Computed values

When Mn1 P1 S3 (C2/m) is measured, the ordered moment is 4.43 μB (monoclinic layered, antiferromagnetic, for Mn, neutron powder diffraction). According to r2SCAN+rVV10, Mn1 P1 S3 [C2/m, no. 12] has a largest local magnetic moment (spin contribution) of 4.375 μB.
According to PBEsol, Ba1 O6 Sr1 Ti2 [Fm$\bar{3}$m, no. 225] (+0.5% biaxial strain in the (001) plane) has a conduction-band effective mass of 0.56 m0.
At the HSE03 level, La1 Na1 O12 Sr2 Ti4 [P$\bar{4}$2m, no. 111] (+0.8% biaxial strain in the (001) plane) shows a calculated minimum direct band gap of 3.025 eV.
According to PBEsol, C2 Ge1 Si3 [P3m1, no. 156] has a cell volume per atom of 13 Å³ per atom.
According to PBEsol, SnSiSe4 [F-43m] has a N(E) within ~0.2 eV of E$_F$ of 1.841 states/eV per atom.
According to PBEsol, a sheet of MoSnSe4 has a mean nearest-neighbour distance of 2.554 angstrom, a thickness between the outermost atoms of 3.125 angstrom, an a of 3.448 angstrom, a b lattice parameter of 6.810 angstrom and a mean distance between the molybdenum site and the 6 closest atoms of 2.532 angstrom.
According to PBE, Fe1 Mn1 Pd6 [Fm$\bar{3}$m, no. 225] has a net spin moment of 1.1 μB/atom.
In the lab, YNiSb (F-43m) shows a = 6.312 Å (diffraction). At the PBEsol level, half-Heusler YNiSb shows a theoretical density of 7.253 g/cm³, a mean nearest-neighbour distance of 2.716 angstrom, an a of 6.272 angstrom and a mean distance between the yttrium site and the 4 closest atoms of 2.716 angstrom.